Computed values

With HSE, we obtain for RbK(O2)3 (C2/m) a sizes of the largest moments within atomic spheres (O) of 0.47 μB.
Calculations on monoclinic Cs₄Rb₂ZnCoO₅ (#8) with HSE yield a sizes of the largest moments within atomic spheres (Co) of 2.41 μB and a sizes of the largest moments within atomic spheres (O) of 0.16 μB.
Experiment gives MgCr2O4 (phase not stated) an ordered moment of 2.63 μB (for Cr, 4.2 K). With HSE, we obtain for orthorhombic MgCr₂O₄ (#63) a sizes of the largest moments within atomic spheres (Cr) of 2.41 μB.
With HSE, we obtain for monoclinic KCdVCl₆ (#9) a sizes of the largest moments within atomic spheres (V) of 1.75 μB.
Calculations on rhombohedral CsCr(NH₃)₆(ClO₄)₂Cl₂ (#148) with HSE yield a sizes of the largest moments within atomic spheres (Cr) of 2.57 μB.
Calculations on triclinic SrCr₂(P₂O₇)₂ (#2) with HSE yield a sizes of the largest moments within atomic spheres (Cr) of 2.44 μB.
Measurements on Sr2Cu3O2Se2 (I4/mmm) find an ordered moment of 0.39 μB (for Cu, 1.7 K, powder neutron diffraction). With HSE, we obtain for tetragonal Sr₂Cu₃O₂Se₂ (#139) a sizes of the largest moments within atomic spheres (Cu) of 0.67 μB.
With HSE, we obtain for monoclinic LiSr₂RuN₄ (#11) a sizes of the largest moments within atomic spheres (Ru) of 0.37 μB.
With HSE, we obtain for monoclinic Sc₅NCl₈ (#12) a sizes of the largest moments within atomic spheres (Sc) of 0.34 μB.
Calculations on NaCaMn3Si5O14(OH) (P-1) with HSE yield a sizes of the largest moments within atomic spheres (Mn) of 4.29 μB.
Calculations on trigonal Tl₃ZnMn₂F₉ (#164) with HSE yield a sizes of the largest moments within atomic spheres (Mn) of 4.27 μB.
With HSE, we obtain for weberite-type Ag₂NiInF₇ a sizes of the largest moments within atomic spheres (Ni) of 1.75 μB.
Calculations on monoclinic CsMnHP₃O₁₀ (#5) with HSE yield a sizes of the largest moments within atomic spheres (Mn) of 3.35 μB.
With HSE, we obtain for cubic Ba₄MnTa₃O₁₂ (#229) a sizes of the largest moments within atomic spheres (Mn) of 4.22 μB and a sizes of the largest moments within atomic spheres (Ta) of 0.10 μB.
Calculations on monoclinic BaRu₂O₈ (#12) with HSE yield a sizes of the largest moments within atomic spheres (Ru) of 0.38 μB and a sizes of the largest moments within atomic spheres (O) of 0.11 μB.
Calculations on monoclinic Ba₅Bi₂ (#15) with HSE yield a sizes of the largest moments within atomic spheres (Ba) of 0.12 μB.